Calculated properties

## Ta2Ga5Al intermetallic (space group P2_1)
r²SCAN+rVV10 results
B_0: 149 GPa

## MnGe (manganese monogermanide) (space group P6_3/mmc), (11-23) surface plane
r2SCAN results
surface energy per unit area: 1.3 J/m²

## Ba16W7PoO40 (space group Cm)
HSE06 results
theoretical bandgap: 3.7 eV

## Sc2Hf7N10 (space group P-1)
r2SCAN results
V/N: 12 Å³ per atom

## Fe3Ge2O8 (space group Cmce)
HSE06 results
V/N: 11 Å³ per atom
measured: Fe3Ge2O8 (P21/c): volume 11.06 Å³/atom (diffraction)

## Sc2WAl3 intermetallic (space group R-3m), (12-32) surface plane
r2SCAN results
E_vac − E_F: 3.8 eV

## Th2N2ClF (space group R-3m)
r²SCAN+rVV10 results
crystal density: 8.05 g/cc
decomposition energy ΔE_d (compound minus competing phases): 87 meV/atom
E_coh: 6.84 eV/atom

## CuRh2Se2S2 (space group F-43m)
r2SCAN results
net magnetic moment μ: 0.0 Bohr magnetons per atom

## PbGd15O24 (lead gadolinium oxide) (space group P1)
HSE06 results
theoretical bandgap: 2.5 eV

## BaSnTeO6 (space group P312)
the study of doping limits (r²SCAN, against HSE06's band edges) results
p-type doping limit relative to the valence band maximum: 1.90 eV

## TaIr8 intermetallic (space group I4/mmm), (301) surface plane
r2SCAN results
E_vac − E_F: 5.3 eV

## (100)-oriented GeMoO4 surface (space group P2_1/c)
r²SCAN+U results
surface energy per unit area: 1.5 J/m²